compound; symmetry; case; functional; remark; result; measured
GeO2; P6422; -; PBEsol; doubtful: it includes the strain energy of another functional's geometry; formation energy -1.55 eV per atom; GeO2 (phase not stated): formation enthalpy -580 kJ/mol (298 K)
(001) cotunnite-type ZrO2 surface; -; slab thickness = 9.7 Å; PBEsol; -; "mean distance to the nearest neighbour 2.057 Å; distance between the film's outermost nuclei 9.741 Å; shortest distance between two atoms 1.989 Å"; -
bcc Fe; Im-3m; -; PBE; -; "density of states within about 0.2 eV of the Fermi level 0.928 states/eV per atom; mean Fermi velocity 4.182 10⁵ m/s; spin polarisation near the Fermi level 46.35 %; largest spin moment on one atom 2.140 μB"; ordered moment 2.2 μB (for Fe, by neutron scattering)
AgCa; R-3m; -; LDA; -; volume 22.8 Å³ per atom; AgCa (Cmcm): volume 27.22 Å³/atom (diffraction)
ZnF2; -; (001)-oriented film, about 8 Å thick, with cadmium in place of the outermost zinc; LDA; -; calculated band gap 2.73 eV; -
(001) Mn2PdAgAs2 surface; P-4m2; slab thickness = 13.0 Å; PBEsol; not the ground state; "mean distance to the nearest neighbour 2.644 Å; distance between the film's outermost nuclei 10.70 Å; shortest distance between two atoms 2.505 Å"; -
inverse perovskite InLa3N; -; -; PBEsol; -; density of states within about 0.4 eV of the Fermi level 0.557 states/eV per atom; -
MoW2Si6; Fmmm; neutral Si on the W site (Si_W), 27-atom simulation cell; PBEsol; -; density of states within about 0.4 eV of the Fermi level 0.234 states/eV per atom; -
Ti4PbCaBa2O12; I4/mmm; -; MACE-MPA-0 (machine-learned potential); -; formation energy -3.03 eV per atom; -
In3GaTe2Se2; Cm; sheet, 1 layer; PET-OMat-S+D3(BJ) (machine-learned potential); -; cleavage energy 0.29 J/m²; -
ordered Sn0.5Ge0.5O2; Cmmm; neutral Ge monovacancy (V_Ge), 24-atom simulation cell; PBE; -; "net spin moment of the cell 3.994 μB; largest spin moment on one atom 0.472 μB"; -
ordered AlAs0.5Sb0.5; P3m1; -; PBEsol; -; lowest optical phonon at the zone centre (negative if imaginary) 52.09 cm⁻¹; -
gamma′-Co3Al; -; -; optB88-vdW; -; bulk modulus 188 GPa; -
Al2Ru3W3Si; P-6; -; PET-OMat-S (machine-learned potential); -; "shear modulus (Hill average) 52.97 GPa; Young's modulus (Hill average) 146.9 GPa; highest zone-centre vibration of the computed cell 442.5 cm⁻¹"; -
(11-20) ordered Hg0.5Zn0.5Se surface; R3m; slab thickness = 8.5 Å; PBE; -; electron affinity 4.53 eV; -
orthorhombic MgLiN; -; neutral Mg on the Li site (Mg_Li), 24-atom supercell, referenced to the pure elements; LDA; doubtful: it includes the strain energy of another functional's geometry; formation energy 1.75 eV; -
NiPtGeSi; P4mm; -; PBEsol; -; "elastic constant C13 127.0 GPa; elastic constant C33 343.2 GPa; elastic constant C44 75.03 GPa; Poisson's ratio (Hill average) 0.350"; -
ordered Si1.5Sn0.5C; P321; -; LDA; -; volume 14.1 Å³ per atom; -
Ca4OF6; P42/nmc; -; SevenNet-0 (machine-learned potential); -; bulk modulus 74 GPa; -
InY3N4; R-3m; Cd-for-Y substitution (Cd_Y) (site 1 of 2), 1 out of 12; LAK; doubtful: it includes the strain energy of another functional's geometry; substitution energy 5.53 eV; -
Co4NbTi; F-43m; neutral Co on the Nb site (Co_Nb), 24-atom simulation cell; PBEsol; doubtful; net spin moment of the cell 7.295 μB; -
zinc-blende CdTe; F-43m; -; PBEsol; -; "longitudinal speed of sound in a polycrystal 3.210 km/s; transverse speed of sound in a polycrystal 1.544 km/s; elastic Debye temperature 159.2 K"; longitudinal speed of sound 3.4 km/s (zincblende, 300 K), transverse speed of sound 1.7 km/s (zincblende, 300 K), Debye temperature 158 K (sphalerite, best fit to thermal property data)
(010) Sn8CuAu surface; C222; slab thickness = 5.8 Å; MACE-MPA-0 (machine-learned potential); -; surface energy 0.30 J/m²; -
In2GaSb3; P3m1; -; SevenNet-0 (machine-learned potential); -; formation energy -0.12 eV per atom; -
(010) Al5Ni3Fe2 surface; C2/m; slab thickness = 7.9 Å; PBEsol; doubtful; "mean distance to the nearest neighbour 2.424 Å; distance between the film's outermost nuclei 6.228 Å; shortest distance between two atoms 2.389 Å"; -
Os2LaSi2; I4/mmm; -; MACE-MPA-0 (machine-learned potential); -; formation energy -0.71 eV per atom; -
(11-20) ordered Mg0.25Zn0.75O surface; R3m; slab thickness = 8.1 Å; PBEsol; -; ionization potential 5.75 eV; -
C14 Laves phase Mg2Ba; -; -; r2SCAN; -; density of states within about 0.4 eV of the Fermi level 0.746 states/eV per atom; -
(10-10) wurtzite SiC surface; -; hydrogen-terminated film, 16.0 Å thick; HSE06; -; ionization potential 5.53 eV; -
RbKRe4As4; C2/m; -; PET-OMat-S (machine-learned potential); "doubtful: it relaxed to a cell whose proportions differ from the given one's by over 8%; without LO-TO splitting"; highest zone-center phonon frequency 293 cm⁻¹; -
hcp Ag; P63/mmc; -; LDA; -; "density of states within about 0.2 eV of the Fermi level 0.276 states/eV per atom; mean Fermi velocity 13.40 10⁵ m/s"; -
ordered SrZr0.5Ti0.5O3; P4/mmm; -; LDA; doubtful: it includes the strain energy of another functional's geometry; energy of mixing from SrTiO3 and SrZrO3 in the Pm-3m structure 17.57 meV/atom; -